First-principles data

Q: What does BLYP give for cubic BaZrO3 (Pm-3m)?
A: The isotropic shear modulus μ (Hill approximation) is 87.41 GPa, the VRH-averaged elastic modulus E is 217.4 GPa, the C11 is 269.3 GPa, the C12 is 77.28 GPa and the C44 is 82.12 GPa.
In experiments on BaZrO3 (Pm-3m), the shear modulus is 97.2 GPa (polycrystal, 96% dense, 298 K) and the Young's modulus is 240.5 GPa (polycrystal, 96% dense, 298 K).

Q: What does GFN1-xTB (tight binding) give for Ir?
A: The isotropic shear modulus μ (Hill approximation) is 108.5 GPa, the VRH-averaged elastic modulus E is 277.7 GPa, the C11 is 348.3 GPa, the C12 is 141.7 GPa and the C44 is 112.0 GPa.
Measurements on Ir (Fm-3m) find a shear modulus of 220.41 GPa (298 K, average of experimental values), a Young's modulus of 524 GPa (bulk value), a C11 of 580 GPa (fcc, 298 K), a C12 of 242 GPa (single crystal, 300 K) and a C44 of 262 GPa (fcc).

Q: What does MACE-MPA-0 (machine-learned potential) give for barium strontium lead oxide (BaSrPb2O6) (P4/mmm)?
A: The isotropic shear modulus μ (Hill approximation) is 52.41 GPa, the VRH-averaged elastic modulus E is 134.9 GPa, the C11 is 206.6 GPa, the C12 is 55.86 GPa, the C13 is 54.31 GPa and the C33 is 209.1 GPa.

Q: What does SevenNet-l3i5 (machine-learned potential) give for MgLa2GeO6 (P4/mmm)?
A: The isotropic shear modulus μ (Hill approximation) is 90.97 GPa, the VRH-averaged elastic modulus E is 230.0 GPa, the C11 is 292.1 GPa, the C12 is 93.92 GPa, the C13 is 101.4 GPa and the C33 is 285.7 GPa.

Task: estimate the DFT-LDA result for In2TeSe (R3m) (remark: doubtful).
Answer: isotropic shear modulus μ (Hill approximation) 16.65 GPa, VRH-averaged elastic modulus E 42.45 GPa, C11 65.30 GPa, C12 22.39 GPa, C13 17.98 GPa and C33 42.63 GPa

Q: What does PET-MAD-S 1.6 (machine-learned potential) give for wurtzite SiGe (P63mc)?
A: The isotropic shear modulus μ (Hill approximation) is 49.00 GPa, the VRH-averaged elastic modulus E is 122.1 GPa and the E − E(P3m1) is 4.95 meV/atom.

Q: What does DFT (PBE) give for indium bromide (InBr) (Cmcm)?
A: The isotropic shear modulus μ (Hill approximation) is 4.38 GPa and the VRH-averaged elastic modulus E is 11.78 GPa.

Q: What does EAM (force field) give for FePd3PtNi3 intermetallic (P-4m2)?
A: The isotropic shear modulus μ (Hill approximation) is 52.36 GPa, the VRH-averaged elastic modulus E is 142.6 GPa, the C11 is 214.2 GPa, the C12 is 154.1 GPa, the C13 is 153.1 GPa and the C33 is 195.7 GPa.

Task: estimate the PET-OMat-S+D3(BJ) (machine-learned potential) result for Sb4SeTe5 (R-3m).
Answer: isotropic shear modulus μ (Hill approximation) 19.41 GPa, VRH-averaged elastic modulus E 49.29 GPa and Poisson's ratio (Hill) 0.270

Q: What does DFT (PBE) give for Ca4PNbS8 (C2/m)?
A: The isotropic shear modulus μ (Hill approximation) is 26.21 GPa and the VRH-averaged elastic modulus E is 67.72 GPa.

Task: estimate the PBE+D3 result for cesium rubidium chloride (CsRbCl2) (R-3m).
Answer: isotropic shear modulus μ (Hill approximation) 6.32 GPa, VRH-averaged elastic modulus E 16.09 GPa, C11 19.68 GPa, C12 6.58 GPa and C13 9.06 GPa

Task: estimate the DFT (PBE) result for strontium copper nitride (SrCuN) (P63/mmc).
Answer: isotropic shear modulus μ (Hill approximation) 40.43 GPa, VRH-averaged elastic modulus E 104.4 GPa, C11 142.8 GPa, C12 77.97 GPa, C13 44.01 GPa and C33 136.0 GPa

Task: estimate the PET-OMAD-S (machine-learned potential) result for yttrium telluride (YTe) (P-6m2).
Answer: isotropic shear modulus μ (Hill approximation) 41.68 GPa, VRH-averaged elastic modulus E 102.7 GPa, C11 99.40 GPa, C12 29.60 GPa, C13 48.52 GPa and C33 140.7 GPa

Q: What does DFT (PBE) give for barium silicide (Ba2Si) (Fm-3m)?
A: The isotropic shear modulus μ (Hill approximation) is 11.51 GPa, the VRH-averaged elastic modulus E is 29.31 GPa, the C11 is 49.97 GPa, the C12 is 7.32 GPa, the C44 is 7.42 GPa and the Poisson's ratio (Hill) is 0.273.

Q: What does PBE+D3(BJ) give for Ca2H2ClBr (P4mm)?
A: The isotropic shear modulus μ (Hill approximation) is 24.51 GPa, the VRH-averaged elastic modulus E is 60.26 GPa, the C11 is 94.90 GPa, the C12 is 21.75 GPa and the C13 is 28.66 GPa.

Task: estimate the PET-OMat-S (machine-learned potential) result for zirconium lithium aluminum carbide (Zr4LiAlC2) (P-6m2).
Answer: isotropic shear modulus μ (Hill approximation) 33.01 GPa, VRH-averaged elastic modulus E 84.83 GPa, C11 195.4 GPa, C12 57.42 GPa, C13 23.80 GPa and C33 72.21 GPa

Task: estimate the DFT (PBE) result for CsRbPtI6 (F-43m).
Answer: isotropic shear modulus μ (Hill approximation) 4.52 GPa, VRH-averaged elastic modulus E 11.56 GPa, C11 13.06 GPa, C12 6.53 GPa and C44 5.62 GPa

Task: estimate the GFN1-xTB (tight binding) result for lead tin telluride (Pb3SnTe4) (Cmmm).
Answer: isotropic shear modulus μ (Hill approximation) 54.16 GPa, VRH-averaged elastic modulus E 137.6 GPa, Poisson's ratio (Hill) 0.271, aggregate compressional wave velocity V_P 4.373 km s⁻¹, transverse sound velocity v_t of the polycrystalline aggregate 2.452 km s⁻¹ and Debye temperature Θ_D from the average sound velocity 265.0 K

Q: What does DFT (PBEsol) give for HfZrS4 (I-4m2)?
A: The isotropic shear modulus μ (Hill approximation) is 28.07 GPa, the VRH-averaged elastic modulus E is 72.52 GPa, the C11 is 226.6 GPa, the C12 is 35.44 GPa and the C13 is 23.16 GPa.

Task: estimate the PBE+D3(BJ) result for WMoTe4 (P-6m2).
Answer: isotropic shear modulus μ (Hill approximation) 40.77 GPa, VRH-averaged elastic modulus E 95.53 GPa, C11 138.8 GPa, C12 26.91 GPa and C13 15.40 GPa

Task: estimate the r2SCAN meta-GGA result for ruthenium germanide (RuGe) (Pm-3m).
Answer: isotropic shear modulus μ (Hill approximation) 79.24 GPa, VRH-averaged elastic modulus E 214.2 GPa, C11 446.6 GPa, C12 137.1 GPa, C44 48.87 GPa and Poisson's ratio (Hill) 0.351

Task: estimate the DFT (PBEsol) result for CdMgF4 (Cmmm).
Answer: isotropic shear modulus μ (Hill approximation) 28.90 GPa and VRH-averaged elastic modulus E 78.54 GPa

Q: What does PET-OMat-S (machine-learned potential) give for Zr2GeSiS2 (P-4m2)?
A: The isotropic shear modulus μ (Hill approximation) is 84.76 GPa, the VRH-averaged elastic modulus E is 205.8 GPa, the C11 is 225.4 GPa, the C12 is 68.49 GPa, the C13 is 68.50 GPa and the C33 is 218.4 GPa.

Q: What does PET-MAD-S 1.6 (machine-learned potential) give for Ta2TiCN2 (Amm2)?
A: The isotropic shear modulus μ (Hill approximation) is 156.6 GPa and the VRH-averaged elastic modulus E is 394.1 GPa.